Calculated properties

With GGA-PBEsol, we obtain for ordered AlP0.5As0.25Sb0.25 in #25 ((010) plane strained biaxially by -3%) (remark: without LO-TO splitting) a maximum zone-center phonon frequency (no LO-TO splitting) of 430 cm-1. With GGA-PBEsol, we obtain for TaGaC2 in #186 a lowest optical phonon frequency at Γ (imaginary shown as negative) of 67.89 cm-1. Calculations on ScB7N8 in #44 with LDA (remark: doubtful) yield a DOS near EF (about ±0.4 eV) of 0.089 states/eV per atom. Calculations on ScInNP in #156 with LDA yield a single-crystal elastic constant C13 of 63.52 GPa, a single-crystal elastic constant C33 of 144.7 GPa and a single-crystal elastic constant C44 of 21.43 GPa. With r²SCAN, we obtain for ordered Ba0.5Ca0.5ZrO3 in #123 a calculated smallest direct gap of 4.141 eV. Calculations on copper (Cu) in #225 with MEAM (force field) yield a cell volume per atom of 11.8 Å^3/atom. As measured, it has a volume of 11.50 Å³/atom (diffraction). Calculations on Ba2Ag2PBi in P-6m2 (+1.5% biaxial strain in the (11-20) plane, other dimensions held) with GGA-PBEsol (remark: doubtful) yield a DOS near EF (about ±0.2 eV) of 0.091 states/eV per atom and an energy difference ΔE with respect to the unstrained lattice of 3.927 meV atom⁻¹. With SevenNet-0 (machine-learned potential), we obtain for Pt8Ni3Co in #221 a cell volume per atom of 15.9 Å^3/atom.